Simulation summary

When B3N2As in I-4m2 is calculated with r2SCAN, the volume is 8 Å³ per atom.
When Cu4BaAs2 in Cmmm is calculated with PET-OMAD-S (machine-learned potential), the volume is 18 Å³ per atom. In the lab, Cu4BaAs2 (R-3m) shows a volume of 18.09 Å³/atom (diffraction).
When ZnHg2PbSe4 in Pm is calculated with r2SCAN, the volume is 29 Å³ per atom.
We ran optB88-vdW on Al2TiNi in P3m1 and found that its volume is 15 Å³ per atom.
When Al2Ru3Si in P4/mmm is calculated with SevenNet-0 (machine-learned potential), the volume is 13 Å³ per atom.
When zincite (ZnO) is calculated with PET-OMat-S+D3(BJ) (machine-learned potential), the volume is 12 Å³ per atom. Experiment gives ZnO (P63mc) a volume of 11.90 Å³/atom (298 K, diffraction).
When Cu2Al3 in P-3m1 is calculated with LDA, the volume is 14 Å³ per atom.
When HfTeS4 in C2/m is calculated with r2SCAN+D3(BJ), the volume is 24 Å³ per atom.
When Zr2N in I41/amd (+4.5% biaxial strain in the (001) plane) is calculated with PBEsol, the volume is 17 Å³ per atom.
When Pt3Ru in Pm-3m is calculated with LDA, the volume is 14 Å³ per atom.
We ran r2SCAN+D3(BJ) on SiTe2F5 in C2/m and found that its volume is 17 Å³ per atom.
When ScYLa2O8 in Cm is calculated with HSE06, the volume is 14 Å³ per atom.
When Zn4TaNbN6 in Cm is calculated with r2SCAN50, the volume is 12 Å³ per atom.
We ran r2SCAN on TaMoNiAl in F-43m and found that its volume is 15 Å³ per atom.
We ran LDA on CsTlTiCl5Br in Imm2 and found that its volume is 25 Å³ per atom.
When InCu4Lu in F-43m is calculated with r2SCAN+SOC, the volume is 15 Å³ per atom.
We ran r2SCAN on Sn2AgCuSc2S6 in Cm and found that its volume is 22 Å³ per atom.
When Ta4C3O in Pm-3m is calculated with TM, the volume is 11 Å³ per atom.
We ran rSCAN on L12 Fe3Ga in Pm-3m and found that its volume is 12 Å³ per atom. Experimentally, it has a volume of 12.67 Å³/atom (diffraction).
When ZrRu6Si4 in P-6m2 is calculated with HSE06, the volume is 14 Å³ per atom.
When WSi5C6 in P3m1 is calculated with r2SCAN, the volume is 11 Å³ per atom.
We ran HSEsol on PtTe in R3m and found that its volume is 22 Å³ per atom. In the lab, PtTe (P63/mmc) shows a volume of 19.93 Å³/atom (diffraction).
We ran r2SCAN+D3(BJ) on alpha-Bi2SeO5 ((100) in-plane biaxial strain of +0.8%) and found that its volume is 16 Å³ per atom. Experiment gives unstrained Bi2SeO5 (Aem2) a volume of 15.91 Å³/atom (293 K, diffraction).
When GaTa2C MAX phase ((0001) in-plane biaxial strain of +2.4%) is calculated with HSE06, the volume is 14 Å³ per atom.